Computed values

Within DD-RSH-CAM, CaMgSbI (R-3m) is found to have a computed smallest direct gap of 3.340 eV.
SrZn2Cl4F2 (No. 12) was studied in DFT (r2SCAN) (remark: doubtful: the cell and its end members may not have kept one structure), where its energy relative to the composition-weighted average of SrZn2F6 and SrZn2Cl6 in their C2/m forms equals 36.36 meV/atom.
LaHTeSe (No. 6) was studied in WC, where its computed band gap Eg equals 1.63 eV.
Within hybrid DFT (HSE06), LiGaSi2O6 (No. 21) is found to have a mass density of 2.838 g/cm³, an average distance from each atom to its closest neighbor of 1.668 Å, a lattice parameter along the a axis of 5.303 Å, a b-axis lattice constant of 9.198 Å, a c-axis length of 5.490 Å and an average of the 4 shortest interatomic distances from the Ga site of 1.824 Å.
Ga2Al2P3Sb (No. 160) (+4.5% shear strain between [0001] and [1-100]) was studied in RS-DDH, where its computed band gap Eg equals 0.74 eV.
Pb3SnS4 (No. 166) was studied in DFT (PBEsol), where its cell volume per atom equals 25.2 Å³ per atom.
In experiments on AgInS2 (R-3m), the volume is 19.76 Å³/atom (diffraction). Within DFT (LDA), AgInS2 (P-4m2) is found to have a cell volume per atom of 23.0 Å³ per atom.
Within DFT (r2SCAN), Ge5SnS4Se2 (No. 164) is found to have a mass density of 5.000 g/cm³, an average distance from each atom to its closest neighbor of 2.752 Å, a lattice parameter along the a axis of 3.914 Å, a c-axis length of 19.23 Å and an average of the 6 shortest interatomic distances from the Ge site of 2.752 Å.